Computed values

trigonal manganese niobium oxide (Mn4Nb2O9) in P-3c1, No. 165 was studied in HSE06+D3 (remark: D3 may have made this false), where its V/N equals 11.4 Å³ per atom. Measurements on it find a volume of 11.77 Å³/atom (diffraction).
B1 YbTe was studied in optB86b-vdW, where its V/N equals 30.1 Å³ per atom. In experiments on it, the volume is 32.31 Å³/atom (diffraction).
Within rVV10, α-ZrSi is found to have a V/N of 17.9 Å³ per atom. Measurements on it find a volume of 17.41 Å³/atom (diffraction).
Within LAK, C15 Fe2Lu is found to have a V/N of 17.2 Å³ per atom.
Within HSE06 hybrid DFT, Cu2MnAl Heusler alloy in Fm-3m is found to have a V/N of 13.6 Å³ per atom. In the lab, it shows a volume of 13.17 Å³/atom (diffraction).
Within MS2, monoclinic sodium cadmium tin sulfide (Na2CdSnS4) in C2, No. 5 is found to have a V/N of 26.8 Å³ per atom.
chalcopyrite GaAgS2 in I-42d, No. 122 was studied in vdW-DF2, where its V/N equals 24.1 Å³ per atom. When GaAgS2 (I-42d) is measured, the volume is 21.30 Å³/atom (diffraction).
Within r2SCAN meta-GGA, EuVO4 in I41/amd is found to have a V/N of 13.9 Å³ per atom.
Within BEEF-vdW, orthorhombic europium manganese oxide (EuMnO3) in Pnma, No. 62 is found to have a V/N of 11.6 Å³ per atom. When EuMnO3 (Pnma) is measured, the volume is 11.67 Å³/atom (diffraction).
Within BEEF-vdW, Li2BeF4 in R-3 is found to have a V/N of 11.5 Å³ per atom. As measured, it has a volume of 10.82 Å³/atom (diffraction).
cubic SrCl2 was studied in HSE06 hybrid DFT, where its V/N equals 28.7 Å³ per atom. Experiment gives it a volume of 28.23 Å³/atom (diffraction).
Within GGA-PBEsol, cubic Rb2TeI6 is found to have a V/N of 42.5 Å³ per atom.
dimorphite (As4S3) in Pnma, No. 62 was studied in optB86b-vdW, where its V/N equals 26.0 Å³ per atom. Experiment gives it a volume of 26.28 Å³/atom (diffraction).
B2 ScIr in Pm-3m was studied in PET-OMat (a learned potential that was trained on PBE), at its own relaxed structure and not DFT's, where its V/N equals 16.8 Å³ per atom. Measurements on ScIr (Pm-3m) find a volume of 16.48 Å³/atom (diffraction).
1T-CrTe2 in P-3m1 was studied in r2SCAN meta-GGA, where its V/N equals 26.9 Å³ per atom.
Within PET-OMATPES (a learned potential that was trained on r2SCAN), at its own relaxed structure and not DFT's, half-Heusler SnPtHf is found to have a V/N of 21.3 Å³ per atom. In the lab, it shows a volume of 20.94 Å³/atom (diffraction).
Al2ZnO4 spinel in Fd-3m, No. 227 was studied in LAK, where its V/N equals 9.6 Å³ per atom. When Al2ZnO4 (Fd-3m) is measured, the volume is 9.46 Å³/atom (diffraction).
Within rev-vdW-DF2, monoclinic CeTl2P2S7 in P2_1/c, No. 14 is found to have a V/N of 25.2 Å³ per atom. Measurements on CeTl2P2S7 (P21/c) find a volume of 25.06 Å³/atom (175 K, diffraction).
Mg3Sb2 in P-3m1 was studied in r2SCAN-L, where its V/N equals 25.8 Å³ per atom. As measured, Mg3Sb2 (P-3m1) has a volume of 26.18 Å³/atom (diffraction).
Within PBE+D3, orthorhombic Cr3C2 is found to have a V/N of 8.6 Å³ per atom. In experiments on it, the volume is 8.98 Å³/atom (diffraction).
Within B3LYP, antifluorite Li2Te in Fm-3m is found to have a V/N of 23.5 Å³ per atom. When Li2Te (Fm-3m) is measured, the volume is 22.93 Å³/atom (diffraction).
zircon-type VBiO4 was studied in revTPSS, where its V/N equals 14.5 Å³ per atom. In experiments on it, the volume is 14.63 Å³/atom (diffraction).
Within MS2, potassium red bronze (Mo3KO9) is found to have a V/N of 14.0 Å³ per atom. Experimentally, Mo3KO9 (C2/m) has a volume of 13.59 Å³/atom (diffraction).
orthorhombic Ga2Na2GeS6 in Fdd2, No. 43 was studied in LAK, where its V/N equals 24.1 Å³ per atom. Experimentally, Ga2Na2GeS6 (Fdd2) has a volume of 23.31 Å³/atom (293 K, diffraction).
Be4Si2O7(OH)2 in Cmc21 was studied in r2SCAN, at 300 K with vibrations, where its V/N equals 9.0 Å³ per atom. In experiments on Be4Si2O7(OH)2 (Cmc21), the volume is 8.94 Å³/atom (diffraction).
Within vdW-DF-cx, Fe2P-type Pt2Ge is found to have a V/N of 15.3 Å³ per atom.
β-Ga2O3 in C2/m, No. 12 was studied in GGA-PBE, where its V/N equals 11.0 Å³ per atom. As measured, it has a volume of 10.44 Å³/atom (273 K, diffraction).
cubic AuGa2 intermetallic in Fm-3m, No. 225 was studied in PBE0, where its V/N equals 19.1 Å³ per atom. Experimentally, it has a volume of 18.57 Å³/atom (diffraction).
monoclinic Na2Zn3Se4O12 in C2/c, No. 15 was studied in GGA-PBEsol, where its V/N equals 14.3 Å³ per atom. When Na2Zn3Se4O12 (C2/c) is measured, the volume is 14.16 Å³/atom (293 K, diffraction).
Within DFT-LDA, hexagonal Sc5Sn3 intermetallic in P6_3/mcm, No. 193 is found to have a V/N of 21.9 Å³ per atom. In experiments on it, the volume is 22.85 Å³/atom (diffraction).
monoclinic NiNaO2 was studied in rVV10, where its V/N equals 10.2 Å³ per atom. In experiments on it, the volume is 9.98 Å³/atom (diffraction).
Within HSE06+D3, orthorhombic cesium bismuth selenide (CsBi3Se5) in Pnma, No. 62 is found to have a V/N of 30.8 Å³ per atom. Experiment gives CsBi3Se5 (Pnma) a volume of 32.86 Å³/atom (293 K, diffraction).